Simulation summary

Formula	Space group	Functional	Remark	Result	measured
NaBC5	P-6m2, No. 187	HSE06	-	theoretical lowest direct bandgap 0.90 eV; density ρ 2.03 g/cm^3; energy above the convex hull of competing phases 44 meV per atom	-
ordered Cs0.75Rb1.25SHI	P4, No. 75	HSE06	-	theoretical lowest direct bandgap 4.35 eV; theoretical E_g^SOC 4.18 eV	-
CsFeAlH6	P-3m1	HSE06	-	theoretical lowest direct bandgap 3.86 eV; theoretical E_g^SOC 3.84 eV	-
ScInS2	R-3m, No. 166	HSE06	-	theoretical lowest direct bandgap 2.12 eV	-
perovskite ErGaO3	-	HSE06	4f levels left out	theoretical lowest direct bandgap 5.82 eV; theoretical E_g^SOC 5.80 eV	-
SrZnO2	Pnma, No. 62	HSE06	-	theoretical lowest direct bandgap 3.89 eV	SrZnO2 (Pnma): band gap 3.95 eV (nanostructure, optical absorption edge)
AgCu2PSe4	I-42m, No. 121	HSE06+D3	-	theoretical lowest direct bandgap 1.53 eV; theoretical E_g^SOC 1.49 eV; density ρ 5.77 g/cm^3; energy above the convex hull of competing phases 1 meV per atom	-
In2GeS	Pna21	HSE06	-	theoretical lowest direct bandgap 0.71 eV; density ρ 4.98 g/cm^3; energy above the convex hull of competing phases 41 meV per atom	-
CsBaHfNbO6	F-43m, No. 216	HSE06	-	theoretical lowest direct bandgap 3.81 eV; theoretical E_g^SOC 3.73 eV	-
UMoO6	P4/nmm	r²SCAN	-	theoretical lowest direct bandgap 2.69 eV; theoretical E_g^SOC 2.25 eV	-
NaLi3Mg2Cd2Bi4	P-42m	HSE06	-	theoretical lowest direct bandgap 0.25 eV	-
ZnTeO4	Cmmm, No. 65	HSE06	-	theoretical lowest direct bandgap 2.23 eV	-
KCd4P3	R-3m, No. 166	HSE06	-	theoretical lowest direct bandgap 0.62 eV	-
PtSnS	Pca2_1, No. 29	HSE06	-	theoretical lowest direct bandgap 1.23 eV	-
LiBiHgAl2Te3	Pmm2, No. 25	r2SCANh	-	theoretical lowest direct bandgap 0.32 eV; density ρ 5.58 g/cm^3; energy above the convex hull of competing phases 79 meV per atom	-
HgZnSi2P4	I-4	HSE06	-	theoretical lowest direct bandgap 2.22 eV; theoretical E_g^SOC 2.18 eV; density ρ 4.62 g/cm^3; energy above the convex hull of competing phases 5 meV per atom	-